hybrid DFT (HSE06) gives CrAu5 (Cmmm) (-1.5% biaxial strain in the (001) plane) an electronic density of states near the Fermi level (within about 0.4 eV) of 0.219 states/eV per atom and a largest local spin magnetic moment μ_spin of 4.106 Bohr magnetons.

hybrid DFT (HSE06) gives TiAu2 (P2/m) an electronic density of states near the Fermi level (within about 0.4 eV) of 0.499 states/eV per atom, a degree of spin polarisation around EF of 28.83 % and a largest local spin magnetic moment μ_spin of 1.343 Bohr magnetons.

DFT (r2SCAN) predicts that MnRe2FeB4 (Pm) has an electronic density of states near the Fermi level (within about 0.4 eV) of 0.492 states/eV per atom, a degree of spin polarisation around EF of -10.71 %, an ω_max(Γ) of the simulation cell of 738.4 cm^-1, a largest local spin magnetic moment μ_spin of 2.609 Bohr magnetons and an enthalpy of mixing ΔH_mix from the Pm end members Mn3FeB4 and Re3FeB4 of -13.23 meV atom⁻¹.

DFT (r2SCAN) predicts that WRuIrRh (F222) has an electronic density of states near the Fermi level (within about 0.4 eV) of 0.736 states/eV per atom and an ω_max(Γ) of the simulation cell of 229.3 cm^-1.

OFR2 predicts that AlB2-type MnB2 (+3.38% shear strain between [0001] and [11-20]) has an electronic density of states near the Fermi level (within about 0.4 eV) of 0.209 states/eV per atom, a largest local spin magnetic moment μ_spin of 2.508 Bohr magnetons, an energy relative to the unstrained structure of 3.542 meV atom⁻¹ and a shear stress τ of 4.353 GPa. Experiment gives unstrained MnB2 (P6/mmm) an ordered moment of 2.6 μB (powder, for Mn, neutron diffraction).

DFT-PBEsol gives Co4In3Ge (Pmmm) an electronic density of states near the Fermi level (within about 0.4 eV) of 0.694 states/eV per atom, a degree of spin polarisation around EF of -11.59 %, a polycrystalline shear modulus in the Voigt-Reuss-Hill approximation of 63.31 GPa, a VRH-averaged elastic modulus E of 166.3 GPa, an ω_max(Γ) of the simulation cell of 268.8 cm^-1 and a largest local spin magnetic moment μ_spin of 0.751 Bohr magnetons.

TM gives W4Mo2C3Si3 (P3m1) an electronic density of states near the Fermi level (within about 0.4 eV) of 0.444 states/eV per atom.

TM predicts that MnOsSi4 (P4/mmm) has an electronic density of states near the Fermi level (within about 0.4 eV) of 0.402 states/eV per atom.

rev-vdW-DF2 predicts that WC-type MoP has an electronic density of states near the Fermi level (within about 0.4 eV) of 0.413 states/eV per atom.

r2SCAN+SOC predicts that Ta4GeP3 (C2) has an electronic density of states near the Fermi level (within about 0.4 eV) of 0.420 states/eV per atom.

hybrid DFT (HSE06) gives YFeSi2 (C2/m) an electronic density of states near the Fermi level (within about 0.4 eV) of 0.521 states/eV per atom and an ω_max(Γ) of the simulation cell of 415.9 cm^-1.

OFR2 gives Mg5CdPt4Au2 (I4/mmm) (at 10 GPa) an electronic density of states near the Fermi level (within about 0.4 eV) of 0.230 states/eV per atom.